Calculated properties

Ta2CoIr3 (R-3m) by r2SCAN meta-GGA (remark: doubtful: the cells may be in different spin or electronic states, so their differences needn't come from the stated change) => cell volume per atom 14.9 Å^3/atom
LiTlRuH₆ (#149) by PET-OMat-S (machine-learned potential) => cell volume per atom 10.7 Å^3/atom
Ta2Au3 (P4/nmm) by DFT (PBEsol) => cell volume per atom 17.1 Å^3/atom
rubidium hydride (RbH) (#160) by DFT (PBEsol) => cell volume per atom 25.8 Å^3/atom; vs lab value: RbH (Fm-3m): volume = 27.35 Å³/atom (298 K, diffraction)